Simulation summary

hybrid DFT (HSE06) predicts that tetragonal CuInSnTe4 (space group #82) has a calculated band-gap energy of 1.22 eV.
vdW-DF3-opt2 predicts that orthorhombic MoNAs (space group #36) has a calculated band-gap energy of 0.00 eV.
HSE12 gives antiperovskite Y3AlC a calculated band-gap energy of 0.00 eV.
When unstrained Cu3AsS4 (phase not stated) is measured, the band gap is 1.24 eV (298 K). HISS gives cubic Cu3AsS4 (space group #215) (+2% [110] uniaxial strain) (remark: doubtful) a calculated band-gap energy of 0.93 eV.
hybrid DFT (HSE06) gives monoclinic ordered MgHf0.5Ti0.5N2 (space group #10) (+1.5% [001] uniaxial strain) a calculated band-gap energy of 1.65 eV.
DFT (r2SCAN) predicts that tetragonal ordered Mg0.5Cd0.5GeAs2 (space group #82) (-1% [100] uniaxial strain) has a calculated band-gap energy of 0.75 eV.
DFT-PBEsol predicts that rhombohedral RbSnAs (space group #160) has a calculated band-gap energy of 0.37 eV.
In experiments on BaCu2GeS4 (P3121) at ambient pressure, the band gap is 2.47 eV (powder). hybrid DFT (HSE06) gives BaCu2GeS4 (space group P3121) (at 3 GPa) a calculated band-gap energy of 2.50 eV.
r²SCAN+SOC predicts that rhombohedral VB3 (space group #166) has a calculated band-gap energy of 0.00 eV.
TPSS predicts that cubic K2ZrRuO6 (space group #225) (remark: doubtful: a missing or small moment may come from starting with too little spin, or none) has a calculated band-gap energy of 0.00 eV.
hybrid DFT (HSE06) gives hexagonal magnesium boronitride (+3% [1-100] uniaxial strain) a calculated band-gap energy of 2.28 eV.
DFT (LDA) predicts that InGaPSb (space group P3m1) (on the lattice of InGaAsSb) has a calculated band-gap energy of 0.00 eV.
HLE16 predicts that rhombohedral KRb2Ag3Sb2 (space group #166) has a calculated band-gap energy of 2.23 eV.
DFT (r2SCAN) predicts that thortveitite-type scandium pyrosilicate ((100) biaxial strain, ε = +3%) has a calculated band-gap energy of 4.69 eV.
DSH predicts that SrZnOS (space group P63mc) has a calculated band-gap energy of 4.62 eV.
HSEsol predicts that orthorhombic Y3SbTe2 (space group #71) has a calculated band-gap energy of 0.00 eV.
In experiments on RbCl (Fm-3m), the band gap is 8.35 eV (NaCl structure). DFT (r2SCAN) gives rock salt rubidium chloride (space group #225) a calculated band-gap energy of 5.55 eV.
r²SCAN0 gives orthorhombic ordered Ge0.25Si0.75 (space group #63) ((001) biaxial strain, ε = -0.75%) a calculated band-gap energy of 1.76 eV.
DFT-PBEsol predicts that cubic SrTl (space group #221) has a calculated band-gap energy of 0.00 eV.
Measurements on InN (P63mc) find a band gap of 0.7 eV (300 K, direct). hybrid DFT (HSE06) gives wurtzite indium(III) nitride a calculated band-gap energy of 0.69 eV.
In experiments on ZnS (P63mc), the band gap is 3.91 eV (2H, 2 K, gap at Gamma). DD-PBE0 predicts that wurtzite ZnS (space group P63mc) has a calculated band-gap energy of 3.48 eV.
r²SCAN+SOC gives rhombohedral Ge3InGaTe6 (space group #160) a calculated band-gap energy of 0.00 eV.
HSE06+D3(BJ) gives La2SeF2Cl2 (space group R-3m) (-2.4% uniaxial strain along [1-100]) a calculated band-gap energy of 3.56 eV.
hybrid DFT (HSE06) gives orthorhombic Ru7Ir (space group #35) a calculated band-gap energy of 0.00 eV.